With PBEsol, we obtain for Co$_4$GeSi$_3$ (space group No. 146) a volume of 10.9 Å³ per atom.
With PBE, we obtain for Rb$_2$KCs$_3$Cl$_3$Br$_3$ (space group No. 35) (under biaxial strain of +3.6% in the (010) plane) a volume of 38.0 Å³ per atom.
Calculations on Ba3Cd2As4 (space group C2/m) (+0.5% biaxial strain in the (100) plane) with PBE yield a volume of 30.8 Å³ per atom. Experiment gives unstrained Ba3Cd2As4 (C2/m) a volume of 29.56 Å³/atom (296 K, diffraction).
With rSCAN, we obtain for rock-salt indium nitride a volume of 12.6 Å³ per atom. As measured, InN (P63mc) has a volume of 15.39 Å³/atom (diffraction).